| Crystal | Symmetry | System | Method | Calculated band gap [eV] | experimental value |
|---|---|---|---|---|---|
| TeMoS6 | No. 123 | at p = 4 GPa | DFT (PBEsol) | 0.00 | - |
| ordered Cs0.6Rb0.4Br0.4I0.6 | No. 139 | +2.4% [001] uniaxial strain | DFT (PBE) | 3.75 | - |
| ordered Ba0.5Sr0.5TiO3 | No. 225 | - | r2SCANh | 3.07 | Ba0.5Sr0.5TiO3 (alloy, Pm-3m): optical gap 3.05 eV (film, spin-coated at 5500 rpm on Si(100), annealed 850 C, reflectance Tauc plot) |
| MnPtNi6 | No. 123 | - | DFT (PBE) | 0.00 | - |
| Ba3Ru2O7 | No. 139 | - | DFT-LDA | 0.00 | - |
| CrGa4 | No. 12 | +2% (001) biaxial strain, out-of-plane dimension fixed | DFT (PBE) | 0.00 | - |
| TaNb5N6 | No. 25 | - | HSEsol | 0.00 | - |
| BiSeCl | No. 62 | sheared by +1.12% between the [010] and [001] axes | HSE06@PBE | 2.34 | - |
| CuCrTe2 | No. 115 | -1% [100] uniaxial strain | DFT (PBEsol) | 0.00 | - |
| InGa3Al2N6 | Cm | -1% uniaxial strain along [010] | HSE06@PBE | 2.96 | - |
| ordered Ni2Ge0.5Si0.5 | No. 187 | at p = 12 GPa | PW91 | 0.00 | - |
| BaZrS3 | No. 156 | - | HSE06@PBE | 2.28 | BaZrS3 (Pnma): band gap 1.94 eV (powder) |
| CaPbC2O6 | No. 148 | - | LDA+U | 4.01 | - |
| TiN | - | +0.75% [110] uniaxial strain | DFT-LDA | 0.00 | unstrained TiN (rock-salt (B1), Fm-3m): band gap 0 eV (a metal, no gap) |
| NaReO4 | No. 88 | in the unit cell of AgReO4 | DFT (PBEsol) | 3.46 | - |
| ordered Ga0.75Al0.25N | No. 215 | - | GW (G₀W₀@PBE) | 3.86 | Ga0.75Al0.25N (alloy): optical gap 4.2 eV (film, nanostructure, 10 K, approximate absorption edge, waveguide layer in GaN quantum dot heterostructure, photoluminescence excitation) |